Crystal, Space group, System, Functional, Result, experiment
K2MgPb, #63, -, r²SCAN, magnetic moment per atom 0.00 μB/atom, -
FeF3, P42/mnm, -, r2SCAN+U, B_0 49 GPa, "FeF3 (R-3c): bulk modulus 12 GPa (powder, high-pressure energy-dispersive X-ray diffraction)"
Ti2ON2, #1, -, r2SCANh, ΔH_f -2.17 eV/atom, -
Cu5Co13O24, #5, -, r2SCAN+U, volume 9.3 Å³/atom, -
Mg2Ti3VN6, P2/c, -, r²SCAN, B_0 227 GPa, -
KTi(CN2)2, R-3m, "double counting: fixed, bands: r2scan, kelvin: 600", "r2SCAN+DMFT at 600 K with no U on the anions and a fixed double counting, paramagnetic", "largest long-time local moment (z component, paramagnetic DMFT) 0.89 μ_B; maximum DMFT instantaneous local moment √⟨m_z²⟩ 1.50 μ_B", -
SrAg2As2O7, #5, -, HSE, calculated direct gap E_g^dir 3.50 eV, -
MgFeAg2, #225, -, r²SCAN, ρ_calc 7.46 g/cm³; formation energy ΔE_cp relative to the most competing phases 288 meV atom⁻¹; cohesive energy 2.86 eV/atom; DOS at the Fermi level 0.63 per eV per atom, -
ZnGeSiO5, #160, -, r²SCAN, ΔH_f -1.99 eV/atom, -
W3S7, P2, -, r2SCAN+rVV10, ρ_calc 6.41 g/cm³; formation energy ΔE_cp relative to the most competing phases 24 meV atom⁻¹; cohesive energy 5.47 eV/atom, -
Li3AlF6, #12, -, r²SCAN, magnetic moment per atom 0.00 μB/atom, -
Y4InN5, #10, -, r²SCAN, volume 14.8 Å³/atom, -
RbMgNbO4, #33, -, r²SCAN, ρ_calc 3.39 g/cm³; formation energy ΔE_cp relative to the most competing phases 63 meV atom⁻¹; cohesive energy 5.62 eV/atom, -
Co3Pd5, #123, -, r²SCAN, ρ_calc 10.81 g/cm³; formation energy ΔE_cp relative to the most competing phases 23 meV atom⁻¹; cohesive energy 4.34 eV/atom; DOS at the Fermi level 0.78 per eV per atom, -
AlHTe, #4, -, r2SCAN+rVV10, ΔH_f -0.30 eV/atom, -
Sr3Ti2TcO9, C2/c, -, r2SCAN+U, magnetic moment per atom 0.00 μB/atom, -